| Compound | Symmetry | Case | Method | Remark | Result | lab value |
|---|---|---|---|---|---|---|
| Ba$_3$Sc$_2$Cu$_2$O$_5$S$_2$ | I4/mmm, #139 | -0.75% strain applied along the [001] axis | PBEsol+U | - | theoretical direct gap E$_g$,dir 2.268 eV | unstrained Ba3Sc2Cu2O5S2 (I4/mmm): band gap 3.27 eV (powder, diffuse reflectance) |
| V$_2$TiSiC$_4$ | P3m1, #156 | - | hybrid DFT (HSE06) | - | density of electronic states g(E) within roughly 0.2 eV on either side of the Fermi level 0.268 states/eV per atom; isotropic shear modulus μ (Hill approximation) 85.61 GPa; E$_{VRH}$ 226.4 GPa; elastic stiffness coefficient c$_{11}$ 353.6 GPa; elastic stiffness coefficient c$_{12}$ 144.3 GPa; elastic stiffness coefficient c$_{13}$ 142.0 GPa | - |
| Zr$_2$PtPd | Cmmm, #65 | lattice fixed to that of Ti$_2$PtPd | DFT (LDA) | - | density of electronic states g(E) within roughly 0.2 eV on either side of the Fermi level 0.700 states/eV per atom; ⟨v$_F$⟩ 6.216 10⁵ m/s | - |
| ScInAl$_2$N$_4$ | R$\bar{3}$m, #166 | external pressure of 10 GPa | DFT (r2SCAN) | - | atomic volume 9.7 Å³ per atom | - |
| Si$_7$Ge | P$\bar{4}$3m, #215 | - | DFT (PBEsol) | - | average κ$_L$ at 300 K 54.83 W/mK; isotropic average of the lattice thermal conductivity tensor at 300 K in the absence of isotopic disorder 60.21 W/mK | - |
| Sr$_4$Zn | Pm$\bar{3}$m, #221 | - | DFT (PBEsol) | - | bulk elastic modulus 16 GPa | - |
| Zr$_2$Co$_2$Ag | Immm, #71 | - | AM05 | doubtful: it includes the strain energy of another functional's geometry | heat of formation -0.20 eV atom⁻¹ | - |
| strontium acetylide | C2/m, #12 | - | hybrid DFT (HSE06) | - | avg. NN distance at the Sr site (9 neighbors) 2.904 Å | - |